{"formula": "ordered Mg7Al0.5Ga0.5", "sg": "Amm2, #38", "xc": "r2SCAN", "calculated band gap [eV]": 0.00}
{"formula": "diamond (C)", "xc": "PBEsol", "volume [Å³ per atom]": 5.6, "lab value": "volume = 5.67 Å³/atom (diffraction)"}
{"formula": "Co2AuCu3Sn6", "sg": "P312, #149", "case": "under uniaxial strain of +3.6% in the [11-20] direction", "xc": "PBEsol", "volume [Å³ per atom]": 18.5}
{"formula": "B2 AlCo", "sg": "Pm-3m", "xc": "r2SCAN", "volume [Å³ per atom]": 11.2}